According to PET-OMat-S+D3(BJ) (machine-learned potential), ScIn2N3 (space group Cmc21, no. 36) has a bulk modulus of 130 GPa.
As measured, GaSe (P63mc) has a band gap of 3.5 eV (film, 1 layer, 77 K, scanning tunnelling spectroscopy). At the HSE06@PBE level, a sheet of δ-GaSe (space group P63mc) (3 layers) shows a calculated minimum vertical band gap of 1.967 eV.
At the vdW-DF-C09 level, the (010) GeSi2C2Sn surface (space group Cm, no. 8) (film thickness 3.4 Å) shows an ionisation energy of 5.0 eV.
According to PET-MAD-S 1.6 (machine-learned potential), ZrAs2 (space group Pnma) has an E_form of -0.9 eV per atom.
At the PBE level, HfNbCrN3 (space group P3m1, no. 156) shows an E_form of -1.0 eV per atom.
At the r2SCAN level, Ta2Nb4O15 (space group Cm, no. 8) (remark: doubtful) shows a mean nearest-neighbor separation of 1.922 Å.
According to WC, a slab model of the (11-20) surface of Y2ScAlO6 (approx. thickness 8 Å, Se instead of the outermost O) has an electron affinity of 4.2 eV.
According to optB88-vdW, a sheet of Hf2ZrSe4Te2 (space group C2/m) (2 layers) (remark: doubtful) has a mean density of states in a window of roughly ±0.2 eV centred on EF of 0.127 states/eV per atom.